crystal; space group; functional; cell volume per atom [A^3/atom]; measured
Ge2BiSbTe5; Cm; DFT-LDA; 30.1; -
CsRbGa2S4; C2; DFT (PBE); 31.9; -
hexagonal-diamond Ge; P63/mmc; DFT (PBEsol); 23.1; Ge (Fd-3m): volume = 22.63 Å³/atom (298 K, diffraction)
MnNi2; I4/mmm; DFT (PBE); 11.8; -
Nb2MoSi6; C222; PET-OMat-S (machine-learned potential); 14.4; -
Co2SbAsS2; P21; PET-OMat-S (machine-learned potential); 15.6; -
IrPd2NiGe2; P-4m2; DFT (PBE); 14.9; -
rock-salt titanium mononitride; -; DFT (PBEsol); 9.3; volume = 9.51 Å³/atom (diffraction)
tetragonal strontium titanium oxide; -; DFT (PBEsol); 11.8; volume = 11.84 Å³/atom (diffraction)
Ga5P2Sb3; Imm2; DFT (PBEsol); 24.8; -
zinc-blende gallium(III) nitride; F-43m; PET-MAD-S 1.6 (machine-learned potential); 11.4; GaN (P63mc): volume = 11.52 Å³/atom (diffraction)
NaLaHf2O6; I-42m; SevenNet-0 (machine-learned potential); 13.5; -
Be2Zn2Se3Te; Pmm2; SevenNet-l3i5 (machine-learned potential); 21.9; -
Lu2TaNbO8; Immm; DFT (PBEsol); 12.7; -
Cd2ZnS2Se; I-4m2; DFT (PBEsol); 23.9; -
MgZnS2; R3m; DFT (PBEsol); 20.8; -
FeNiB; Fmmm; DFT (PBEsol); 8.6; -
ReCoB; Pnma; SevenNet-l3i5 (machine-learned potential); 10.0; volume = 9.94 Å³/atom (diffraction)
HZO (HfZrO4); Pc; MACE-MPA-0+D3(BJ) (machine-learned potential); 11.3; -
Sb2AsPF; C2/m; DFT (PBE); 24.3; -
Ga3Al3As5N; P31m; DFT (PBEsol); 20.1; -
FePt2Ni; P4/mmm; DFT (PBE); 13.7; -
In6Ga2P6AsSb; Cm; MACE-MPA-0 (machine-learned potential); 26.6; -
Zn3STe2; I-4m2; DFT (PBE); 26.0; -
Ag2BrI; P4mm; PBE+D3(BJ); 27.7; -
Al5GaP6; P31m; GFN1-xTB (tight binding); 21.6; -
Na3Au3Sb2; R-3m; DFT (PBE); 25.8; -
ScGa2AlO6; R3; SevenNet-l3i5 (machine-learned potential); 10.2; -
Co3Fe; Pm-3m; DFT (PBE); 11.1; -
Sn2GeSi; R3m; PBE+D3; 28.9; -
CaPbTi2O6; P4/mmm; r2SCAN meta-GGA; 11.8; -
Sn3Ge5; Amm2; GFN1-xTB (tight binding); 26.3; -